Ag2ZrTe3 (space group C2/m) was studied in evGW0 from r2SCAN, where its evGW0 direct band gap equals 1.15 eV.
K2Sr3Br8 (space group C2, #5) was studied in HSE06 hybrid DFT, where its computed energy band gap equals 5.60 eV.
Within r2SCAN meta-GGA, the (110) facet of Ta5W4 (space group I4/mmm, #139) is found to have an adsorption energy E_ads of H at the r2SCAN level of -1.12 eV.
Within r2SCAN+rVV10, NaSr8Mn15Sb16 (space group Cm, #8) is found to have a formation energy per atom of -0.66 eV/atom.
The (0001) facet of Pd3Tl2Se2 (space group R-3m, #166) (slab: large) was studied in r2SCAN meta-GGA, where its adsorption energy E_ads of N at the r2SCAN level equals 2.37 eV, its adsorption energy E_ads of O at the r2SCAN level equals 2.00 eV and its E_ads(N) − E_ads(O) (r2SCAN) equals 0.38 eV.
Within r2SCAN meta-GGA, weberite-type Sm3TaO7 (space group Cmcm, #63) is found to have a self-trapped electron level depth of 1.98 eV and a self-trapping energy EST for electrons of 0.83 eV.
Within r2SCAN meta-GGA, the (0001) facet of PbGe(BO3)2 (space group R-3, #148) is found to have an IP of 5.45 eV.
Within HSE06 hybrid DFT, In4Sn3O12 (space group P-1, #2) is found to have a computed minimum direct energy gap of 2.80 eV and a computed electronic band gap Eg with SOC included of 2.76 eV. As measured, In4Sn3O12 (R-3) has an optical gap of 3.5 eV (rough estimate from transmission spectrum, degenerate n-type sputtered film, optical transmission). As measured, In4Sn3O12 (alloy, R-3) has an optical gap of 3.8 eV (film, UV absorption edge).